Computed values

Crystal & Space group & Case & Functional & Result & measured \\
\hline
Ti₃Fe₂Ga & P4/mmm, No. 123 & - & MS-B86bl & V/N 13.8 A^3/atom & - \\
BaPdBi₂O₆ & R3, No. 146 & - & DSH & calculated smallest direct gap 2.976 eV & - \\
indium(III) oxide & C2/m, No. 12 & - & PBE0 & calculated smallest direct gap 2.894 eV & In2O3 (Ia-3): band gap 2.7 eV \\
SrMgCu2Si2 & P-3m1 & on the lattice of SrMgPt2Si2 & HSE06 & N(E) within ~0.2 eV of EF 0.352 states/eV per atom & - \\
Ba₂HfOS₃ & Immm, No. 71 & - & HSE06 & E_f -2.47 eV atom⁻¹ & - \\
Na4CuI5 & Immm & - & HSE06 & V/N 31.8 A^3/atom & - \\
ordered Zn₁.₅Cd₀.₅BiPN₄ & P1, No. 1 & - & PBEsol & Debye temperature (elastic) 401.3 K & - \\
1T-platinum disulfide & P3̄m1, No. 164 & pressure: 4.5 GPa & LDA & V/N 15.7 A^3/atom & PtS2 (P-3m1) at ambient pressure: volume 18.26 Å³/atom (diffraction) \\